DFT results

LaMn₂AmO₆ (Pmc2₁) by r2SCAN+U => E_form -2.9 eV atom⁻¹
RhF3 (Fd-3m) by r2SCAN => K0 50 GPa
C₁₅H₂₄N₂O₄ (P1) by r2SCAN+rVV10 => ⟨q_Bader⟩(C) 0.26 e, ⟨q_Bader⟩(H) 0.15 e, ⟨q_Bader⟩(O) -1.28 e, ⟨q_Bader⟩(N) -1.18 e
TiPd₂Zn (Fm-3m) by r2SCAN => calculated energy band gap 0.0 eV
Hf₃Fe₅P₄ (Pm) by r2SCAN => mean Bader basin volume V_Bader of Hf 12.5 Å^3, mean Bader basin volume V_Bader of Fe 11.4 Å^3, mean Bader basin volume V_Bader of P 16.4 Å^3
Sr₃Ag₂Sn₃ (Cmcm) by r2SCAN => single-crystal elastic constant C11 87.2 GPa, single-crystal elastic constant C12 27.5 GPa, single-crystal elastic constant C13 27.9 GPa, single-crystal elastic constant C22 71.7 GPa, single-crystal elastic constant C23 25.0 GPa, single-crystal elastic constant C33 71.1 GPa
CdSbAt (P21/m) by r2SCAN+rVV10 => V/N 39 Å³ per atom
Rb₂CuCl₂F₂ (Immm) by r2SCAN => net magnetization 0.0 μ_B/atom
MgNb₃O₈ (Cm) by r2SCAN => electron DOS effective mass 7.7 m_0, conduction band effective density of states Nc at room temperature 5.4e+20 per cm³, energy separation to the next conduction band of the same spin 0.14 eV, hole effective mass mp* 1.1 m_0, mdh* 4.3 m_0, effective density of states in the valence band at room temperature 2.2e+20 per cm³
FeNbO₄ (I-4m2) by r2SCAN+U => V/N 12 Å³ per atom; vs experiment: FeNbO4 (P2/c): volume = 10.82 Å³/atom (diffraction)
Ba₂MgAgAu (P4/nmm) by r2SCAN => G 11.0 GPa, Young's modulus E 28.7 GPa, Poisson's ratio (μ) 0.31, mass density 5.76 g/cc, hydrostatic bulk modulus 24.6 GPa, AU 0.15
TiPdCu₂ (Pmmn) by r2SCAN => 3d-projected local density of states at the Fermi level per eV per titanium atom 1.21, 4d-projected local density of states at the Fermi level per eV per palladium atom 0.16, 3d-projected local density of states at the Fermi level per eV per copper atom 0.14
Sc₈NiCu₂ (C2/m) by r2SCAN => per-atom electron population of the occupied Sc(3d) states 1.9, occupied Sc 3d band centre relative to EF -1.29 eV, per-atom electron population of the occupied Ni(3d) states 8.8, occupied Ni 3d band centre relative to EF -2.34 eV, per-atom electron population of the occupied Cu(3d) states 9.6, occupied Cu 3d band centre relative to EF -3.49 eV
ErFeC₂ (Amm2) by r2SCAN (remark: metallic, and in good metals electrons carry most of the heat) => B/G ratio 1.68, longitudinal speed of sound 5.83 km s⁻¹, transverse sound velocity 3.36 km s⁻¹, average sound speed v_avg 3.73 km s⁻¹, Debye temp. 486 K, glass limit of κ_lat 1.3 W/m-K
Ru₅Al₄Sn (P4/mmm) by r2SCAN (remark: metallic, and in good metals electrons carry most of the heat) => B/G ratio 1.91, longitudinal speed of sound 6.51 km s⁻¹, transverse sound velocity 3.61 km s⁻¹, average sound speed v_avg 4.02 km s⁻¹, Debye temp. 499 K, glass limit of κ_lat 1.3 W/m-K
Sr₂NiRhO₆ (I4/m) by r2SCAN+U => single-crystal elastic constant C16 -2.0 GPa
Mg₂TiO₄ (Pbam) by r2SCAN => mean Bader basin volume V_Bader of Mg 4.7 Å^3, mean Bader basin volume V_Bader of Ti 6.7 Å^3, mean Bader basin volume V_Bader of O 13.8 Å^3
ordered Ta₀.₅Nb₀.₅Mo₃ (P4/mmm) by r2SCAN => ⟨q_Bader⟩(Ta) 0.59 e, ⟨q_Bader⟩(Nb) 0.65 e, ⟨q_Bader⟩(Mo) -0.21 e
C₁₀H₁₀CdCl₂N₂ (P2₁/c) by r2SCAN+rVV10 => mean Bader basin volume V_Bader of N 13.6 Å^3, mean Bader basin volume V_Bader of H 6.2 Å^3, mean Bader basin volume V_Bader of Cd 15.4 Å^3, mean Bader basin volume V_Bader of C 11.1 Å^3, mean Bader basin volume V_Bader of Cl 31.4 Å^3
Sr₂GaSi (P2₁/m) by r2SCAN => Ga–Si nearest-neighbor distance 2.57 Å, Sr–Si nearest-neighbor distance 3.29 Å
C12H7LaN2O7 (Cc) by HSE06 => calculated energy band gap 3.1 eV
Mo2FePt (P4/mmm) by r2SCAN => K0 240 GPa
Ca₂Pd₄SnSb₃ (P-4m2) by r2SCAN => spectral position of the reflectivity minimum 470 nm, R at the reflectance dip 25 %
Zr2AlGe (P21/m) by r2SCAN => K0 124 GPa
Cu₂HfS₃ (P2₁/m) by r2SCAN => ΔE_hull 0.0 meV per atom, cohesion energy 4.86 eV atom⁻¹, mass density 5.84 g/cc, ΔEf with SOC -1.023 eV atom⁻¹
YScAg₂Sn₂ (P3m1) by HSE06 => calculated energy band gap 0.0 eV
Sc₂S₃ (C2/m) by r2SCAN + spin-orbit coupling => spin-orbit splitting energy Δ0 of the valence band 0.098 eV, magnitude of the valence-band spin splitting 0.00 meV, VB spin-splitting coefficient α 0.00 eV Å, conduction band spin-splitting energy 0.00 meV, spin-splitting parameter α of the conduction band 0.00 eV Å
CsNH₂ (P1) by r2SCAN => cesium electric field gradient (Vzz) -5.71 ×10²¹ V/m², (Vxx − Vyy)/Vzz at the Cs site 0.75, modulus of the cesium nuclear quadrupole coupling e²Qq/h 0.474 MHz, position of the highest-frequency peak in the cesium NQR spectrum 0.095 MHz, nitrogen electric field gradient (Vzz) -7.77 ×10²¹ V/m², (Vxx − Vyy)/Vzz at the N site 0.77
La₃SiBr₃ (I4₁32) by r2SCAN+rVV10 => real part of the dielectric constant at a wavelength of 633 nm 3.1, imaginary relative permittivity (2nk) at 633 nm 3.3
CaGa₂MoO₆ (C2/c) by r2SCAN+U => single-crystal elastic constant C46 1.4 GPa
K3TlMn2Br8 (P-3m1) by r2SCAN+U+rVV10 => electron DOS effective mass 6.0 m_0, conduction band effective density of states Nc at room temperature 3.7e+20 per cm³, energy separation to the next conduction band of the same spin 0.19 eV, hole effective mass mp* 4.5 m_0, mdh* 6.7 m_0, effective density of states in the valence band at room temperature 4.4e+20 per cm³
TiNb₂Al₂ (P4/mbm) by r2SCAN => shortest Al–Al distance 2.50 Å, Nb–Al nearest-neighbor distance 2.63 Å, Ti–Al nearest-neighbor distance 2.77 Å